DFT results

With LDA, we obtain for Mg2PN3 (Cmc21) a theoretical bandgap energy of 3.8 eV. In experiments on Mg2PN3 (Cmc21), the optical gap is 5.0 eV (at an unstated temperature, by diffuse reflectance spectroscopy).
Calculations on SiGe (P3m1) with GLLB-SC yield a me* of 0.26 m_0.
Calculations on NiSbSn (R-3m) ((0001) plane strained biaxially by -1%) with r2SCAN yield a lattice strain perpendicular to the (0001) planes of 1.905 %.
Calculations on Cs2H2SSe (P-1) (P-1-ordered, unlike-pair fraction 100%) with r2SCAN yield a θD from the mean sound velocity of 113.6 K.
Calculations on C22H24S2 (P-1) (P = 2 GPa) with HSE06+D3 yield an a of 4.280 Å, a cell length b of 7.610 Å, a unit-cell edge length c of 12.26 Å, a mass per unit volume of 1.478 g/cc, a mean distance to the closest neighbouring atom of 1.164 Å and a distance from hydrogen to the closest atom in its first coordination shell of 1.081 Å.
With PET-OMat-S (machine-learned potential), we obtain for In4GaP3As2 (Imm2) ((001) plane strained biaxially by -1%) a mean atomic volume of 26 A^3/atom.
Calculations on Ca2IrZnC (P4/mmm) with LDA yield a theoretical bandgap energy of 0.0 eV.
With PBEsol, we obtain for zinc-blende GaSb an arithmetic mean of the Voigt and Reuss shear moduli of 30.85 GPa, an isotropic Young's modulus in the Voigt–Reuss–Hill (VRH) scheme of 77.23 GPa, a relative energy vs. the wurtzite polymorph of -11.54 meV/atom, a ν_VRH of 0.252, an empirically predicted hardness HV of 4.658 GPa and a polycrystalline P-wave velocity of 4.086 km s⁻¹. Experiment gives GaSb (F-43m) a shear modulus of 34.2 GPa (isotropic average of measured elastic constants), a Young's modulus of 88 GPa (zincblende, isotropic polycrystal average), a Poisson's ratio of 0.248 (isotropic average of measured elastic constants), a Knoop hardness of 448 kgf/mm² (zincblende, 300 K) and a longitudinal speed of sound of 4.26 km/s (298 K).